First-principles data

hcp Ti, at 12 GPa by DFT-PBE -> atomic volume 16 Å3/atom [experiment: Ti (P63/mmc) at ambient pressure: volume = 17.66 Å³/atom (diffraction)]
hcp Sc (P63/mmc), at 3 GPa by revPBE -> atomic volume 24 Å3/atom [experiment: Sc (P63/mmc) at ambient pressure: volume = 24.81 Å³/atom (diffraction)]
3C-SiC by DFT-PBEsol -> atomic volume 10 Å3/atom [experiment: volume = 10.35 Å³/atom (diffraction)]
HfTi3AlN3 (P-6m2) by PET-OMat-S (machine-learned potential) -> atomic volume 12 Å3/atom
Na3CuI4 (R-3m) by DFT-PBE -> atomic volume 31 Å3/atom
LaTiTaO6 (Pna21), -1.5% biaxial strain in the (001) plane by PET-OMAD-S+D3(BJ) (machine-learned potential) -> atomic volume 12 Å3/atom
TaNbRu2 (P4/mmm) by PET-OMat-S (machine-learned potential) -> atomic volume 16 Å3/atom
klockmannite CuSe, +2.4% uniaxial strain along [0001] by PET-OMat-S (machine-learned potential) -> atomic volume 21 Å3/atom [experiment: unstrained CuSe (P63/mmc): volume = 19.31 Å³/atom (diffraction)]
PdCuAuSn (Pmm2), -1.2% biaxial strain in the (100) plane by DFT-PBEsol -> atomic volume 16 Å3/atom
NiCu4Al2 (R3m), +2.25% biaxial strain in the (0001) plane by PET-OMat-S (machine-learned potential) -> atomic volume 13 Å3/atom
MgZnSiO4 (I212121), +1.5% uniaxial strain along [010] by MACE-MPA-0 (machine-learned potential) -> atomic volume 12 Å3/atom
ZrCo6Ge3Si3 (P-6m2) by DFT-PBEsol -> atomic volume 12 Å3/atom
CoWP (Pnma), +3% biaxial strain in the (001) plane by DFT-PBE -> atomic volume 13 Å3/atom
Mg2CdZn5O8 (Cm), +0.5% biaxial strain in the (001) plane by MACE-MPA-0 (machine-learned potential) -> atomic volume 13 Å3/atom
SiO2 (C2/c), -4.5% uniaxial strain along [010] by non-SCC DFTB (tight binding) -> atomic volume 13 Å3/atom [experiment: unstrained SiO2 (C2/c): volume = 17.22 Å³/atom (diffraction)]
alpha-PbO2-type TiO2, +1.5% biaxial strain in the (100) plane by DFT-PBE -> atomic volume 11 Å3/atom [experiment: unstrained TiO2 (P42/mnm): volume = 10.41 Å³/atom (diffraction)]
trigonal Se (P3121) by rev-vdW-DF2 -> atomic volume 26 Å3/atom [experiment: volume = 27.10 Å³/atom (diffraction)]
Co6PdNi (Pm), -4.5% biaxial strain in the (001) plane by EAM (force field) -> atomic volume 11 Å3/atom
In4C2Ge (R3m), at 4 GPa by DFT (LDA) -> atomic volume 18 Å3/atom
HfMoCP (P3m1) by DFT (LDA) -> atomic volume 13 Å3/atom
Ni2CuAl3 (P4mm), +0.8% uniaxial strain along [001] by DFT-PBEsol -> atomic volume 12 Å3/atom
SnPbGe2 (Pmn21), -1% biaxial strain in the (001) plane by PET-OMat-S (machine-learned potential) -> atomic volume 31 Å3/atom
CdCoO3 (Pm-3m) by SevenNet-l3i5 (machine-learned potential) -> atomic volume 11 Å3/atom
W4SSe7 (Pm), -0.5% biaxial strain in the (001) plane by GFN1-xTB (tight binding) -> atomic volume 18 Å3/atom
Ni3HgC (Pm-3m) by DFT-PBE -> atomic volume 12 Å3/atom
Pb2LaNbO6 (C2/m), +1% biaxial strain in the (010) plane by MACE-MPA-0 (machine-learned potential) -> atomic volume 16 Å3/atom
Sn2GeSi (R3m) by PET-OMAD-S (machine-learned potential) -> atomic volume 28 Å3/atom
Li4Mg (C2/m), -3% biaxial strain in the (001) plane by DFT-PBEsol -> atomic volume 19 Å3/atom
LaYAl2O6 (P4/mmm), at 20 GPa by MACE-MPA-0+D3(BJ) (machine-learned potential) -> atomic volume 10 Å3/atom
CdS (P63mc), +0.5% biaxial strain in the (10-10) plane by Stillinger-Weber (force field) -> atomic volume 25 Å3/atom [experiment: unstrained CdS (F-43m): volume = 24.81 Å³/atom (diffraction)]
rock salt LaTe (Fm-3m) by DFT-PBE -> atomic volume 34 Å3/atom [experiment: volume = 33.32 Å³/atom (diffraction)]
2H-Ge by DFT-PBEsol -> atomic volume 23 Å3/atom [experiment: Ge (Fd-3m): volume = 22.63 Å³/atom (298 K, diffraction)]